Simulation summary

In the lab, Pd2EuSi2 (I4/mmm) shows a = 4.16 Å (50 K). At the B3LYP level, Pd2EuSi2 [I4/mmm] shows an a of 4.364 Å and a cell parameter along the c axis of 9.927 Å.
At the PBE0 level, CaTaO2N [Pmc21] shows an a of 7.783 Å, a lattice constant b of 5.562 Å and a cell parameter along the c axis of 5.667 Å.
When FeYO3 (Pnma) is measured, a = 5.591, b = 7.605, c = 5.283 Å (orthorhombic perovskite, 300 K, Pnma setting, powder XRD, on the paper's own axes). According to r2SCAN+D3, orthorhombic FeYO3 [Pnma] has an a of 5.590 Å, a lattice constant b of 7.577 Å and a cell parameter along the c axis of 5.254 Å.
Experiment gives ZnGeN2 (Pna21) a = 5.467, b = 6.446, c = 5.191 Å (powder XRD, on the paper's own axes). At the revPBE level, orthorhombic ZnGeN2 shows an a of 5.542 Å, a lattice constant b of 6.535 Å and a cell parameter along the c axis of 5.277 Å.
In the lab, ZnFe2O4 (Fd-3m) shows a = 8.4 Å (spinel, 293 K). At the BLYP level, spinel ZnFe2O4 [Fd-3m] shows an a of 8.582 Å.
Experiment gives MgH2 (P42/mnm) a = 4.517, c = 3.02 Å (tetragonal). According to r2SCAN0, α-MgH2 has an a of 4.468 Å and a cell parameter along the c axis of 2.989 Å.
Measurements on Cr2HgS4 (Fd-3m) find a = 10.206 Å (spinel). At the OFR2 level, spinel Cr2HgS4 shows an a of 10.222 Å.
Measurements on TiCu2Rb2S4 (P42/mcm) find a = 5.605, c = 13.154 Å (153 K, X-ray diffraction). According to PBE, TiCu2Rb2S4 [P4_2/mcm] has an a of 5.647 Å and a cell parameter along the c axis of 13.441 Å.